| formula | symmetry | case | experiment | functional | result |
|---|---|---|---|---|---|
| alpha-lead(IV) oxide | Pbcn, #60 | - | formation enthalpy = -265.95 kJ/mol (α (columbite type)) | DFT (r2SCAN) | energy of formation -0.96 eV per atom |
| Ac1 Ni2 Sn2 | P21/m, #11 | - | - | DFT (r2SCAN) | density 9.07 g/cm³; energy above competing phases -6 meV/atom; cohesive energy 4.41 eV/atom; states at Fermi level 0.63 per eV per atom |
| B8 Fe1 V11 | P2/m, #10 | - | - | DFT (r2SCAN) | calculated band gap 0.00 eV |
| Cl6 Hg1 Zn2 | P1, #1 | - | - | hybrid DFT (HSE06) | calculated band gap 4.15 eV |
| Be7 S1 Y2 | R32, #155 | - | - | DFT (r2SCAN) | energy of formation -0.32 eV per atom |
| Bi | P6/mmm | - | Bi (R-3m): cohesive energy = 2.15 eV per atom (0 K); Bi (native bismuth, R-3m): density = 9.8 g/cm³ | r2SCAN+rVV10 | density 10.66 g/cm³; cohesive energy 2.45 eV/atom; states at Fermi level 0.547 per eV per atom |
| Ra2ZnWO6 | P63mc | - | - | DFT (r2SCAN) | volume 14.6 Å³ per atom |
| Cs2 Pb2 Te3 | I213, #199 | - | - | DFT (r2SCAN) | energy of formation -0.77 eV per atom |
| K2MnO4 | C2/m | double counting: following, kelvin: 600 | - | PBEsol+DMFT at 600 K, paramagnetic | largest instantaneous local moment along one axis by DMFT 1.91 μB |
| lutetium oxybromide | R-3m, #166 | - | LuOBr (P4/nmm): volume = 19.73 Å³/atom (293 K, diffraction) | DFT (r2SCAN) | volume 20.6 Å³ per atom |
| Al1 K1 Se2 | I4/mcm, #140 | - | - | DFT (PBE) | bulk modulus 23 GPa |
| AgBr2 | P-1 | - | - | HSEsol | calculated least direct gap 1.73 eV; density 5.18 g/cm³; energy above competing phases 19 meV/atom |
| La2 O10 Sr7 | R-3m, #166 | - | - | DFT (r2SCAN) | calculated band gap 3.74 eV |
| Al2 Co2 S3 Se2 | C2, #5 | - | - | DFT (r2SCAN) | energy of formation -0.81 eV per atom |
| Cu1 Ho1 Rh1 Si2 | I-4m2, #119 | - | - | DFT (r2SCAN) | energy of formation -0.85 eV per atom |
| Cs3W2Cl9 | R3m | - | Cs3W2Cl9 (P63/mmc): volume = 28.83 Å³/atom (diffraction) | r2SCAN+U+rVV10 | volume 28.9 Å³ per atom |
| Ba1 K1 O4 Pa1 | P4/mmm, #123 | - | - | DFT (r2SCAN) | net moment 0.00 μB per atom |
| CsNa2Zn3Sb3 | P-62m | - | - | HSEsol | energy of formation -0.34 eV per atom |
| Ruddlesden-Popper barium orthoplumbate | - | compare: elements | volume = 17.53 Å³/atom (diffraction) | DFT (LDA) | volume in LDA 16.93 Å³ per atom; formation energy in LDA -2.308 eV per atom |
| Ga2 Ge2 Y1 | R-3m, #166 | - | - | DFT (r2SCAN) | bulk modulus 70 GPa |
| CaYV2O6 | P1 | - | - | r2SCAN+U | volume 11.0 Å³ per atom |
| Ba2 Gd1 K1 S4 | I-42m, #121 | - | - | DFT (r2SCAN) | net moment 0.88 μB per atom |
| Ca3 H2 Sn1 | Cmcm, #63 | - | volume = 21.93 Å³/atom (296 K, diffraction) | DFT (r2SCAN) | volume 21.9 Å³ per atom |
| Al2 Fe1 I8 | C2/m, #12 | - | - | r2SCAN+U+rVV10 | volume 38.5 Å³ per atom |